Calculated properties

crystal  space group  experiment  theory  atomic volume [Å3/atom]
Sr2ScRuO6  P21/c  -  r²SCAN+rVV10  12.6
CsBaLuCl6  P312  -  PBE  40.9
NbVCN  R3m  -  r²SCAN  10.0
SrCoMnThO6  P-1  -  r²SCAN  11.7
Ta$_{10}$Mo$_2$Ni$_3$  Cmmm  -  r²SCAN  16.3
rock-salt TlBr  -  TlBr (Pm-3m): volume 31.52 Å³/atom (diffraction)  vdW-DF-cx  35.8
Nb6PdSb  Pm-3  -  r²SCAN  17.9
LiGd2AsO6  P21/c  -  PBE  11.4